DFT results

According to DFT (PBEsol), SrCuTeF (space group P4/nmm) has a density of 6.167 g/cm³, a mean distance to the nearest neighbour of 2.563 Å, a lattice constant a of 4.204 Å, a lattice constant c of 9.073 Å and a mean distance from the Te site to its 4 nearest neighbours of 2.631 Å. Experimentally, SrCuTeF (P4/nmm) has a = 4.247, c = 9.2 Å (diffraction cell quoted from ICSD entry 183708).
According to DFT-LDA, InS (space group Pm-3m) has a density of states within about 0.2 eV of the Fermi level of 0.246 states/eV per atom and a mean Fermi velocity of 10.72 10⁵ m/s.
At the HSE06 hybrid DFT level, Te (space group P3121) (-1.2% [0001] uniaxial strain) shows a theoretical band gap of 1.1 eV. Measurements on unstrained Te (P3121) find a band gap of 0.34 eV (crystalline Te).
At the DFT (PBEsol) level, chalcostibite CuSbS2 shows a volume of 20 Å³ per atom. In the lab, it shows a volume of 20.70 Å³/atom (diffraction).
According to DFT (PBEsol), MnNi6Ga (space group P4/mmm) (-1.6% [001] uniaxial strain) has a mean transverse strain of 0.637 %.
At the r2SCAN meta-GGA level, Ti8In (space group I4/mmm) shows a density of states within about 0.2 eV of the Fermi level of 1.057 states/eV per atom.
At the HSE06 hybrid DFT level, Sc4Ag2TlAl (space group R-3m) shows a density of states within about 0.2 eV of the Fermi level of 0.424 states/eV per atom.
At the r2SCAN meta-GGA level, Al3Ga2P2As3 (space group Cm) shows a hole mass (harmonic mean over directions) of 0.281 m_e.
According to DFT (PBEsol), CaSiCl6 (space group R-3) has a theoretical smallest direct gap of 3.424 eV.
According to rVV10, VSn2S4Se2 (space group Cm) (alternating spin-up and spin-down (001) planes) has a theoretical band gap of 0.0 eV.
According to r2SCAN+D3(BJ), SnTiBr6 (space group C2/m) (lattice fixed to that of SnZrBr6) has a bulk modulus of 12 GPa.
According to DFT-LDA, Ca2TiO4 (space group I4/mmm) has a theoretical band gap of 1.9 eV.
At the HSE06+BSE level, La2Zr2O7 (space group Fd-3m) (+2.4% biaxial strain in the (111) plane) (remark: doubtful) shows a binding energy of the lowest direct exciton of 0.463 eV and a refractive index at 589 nm with excitons of 2.141.
According to optPBE-vdW, Ru2SiGe (space group P3m1) has an energy relative to the P-3m1 order of 8.658 meV/atom.
According to optB88-vdW, YRuAu (space group Imma) has a density of states within about 0.2 eV of the Fermi level of 0.822 states/eV per atom.
At the PET-OMat-S (machine-learned potential) level, NbO2 (space group I41/amd) shows a shear modulus (Hill average) of 65.20 GPa, a Young's modulus (Hill average) of 174.0 GPa, an energy relative to the I41/a structure of 38.62 meV/atom, a Poisson's ratio (Hill average) of 0.334, a longitudinal speed of sound in a polycrystal of 6.841 km/s and a transverse speed of sound in a polycrystal of 3.414 km/s. In experiments on NbO2 (tetragonal, I41/a), the shear modulus is 97.19 GPa (296 K, Hill average from single-crystal constants, ultrasonic pulse), the Poisson's ratio is 0.319 (296 K, Hill average from single-crystal constants, ultrasonic pulse), the longitudinal speed of sound is 7.832 km/s (296 K, Hill average from single-crystal constants, ultrasonic pulse) and the transverse speed of sound is 4.069 km/s (298 K, Hill average from single-crystal constants, ultrasonic pulse).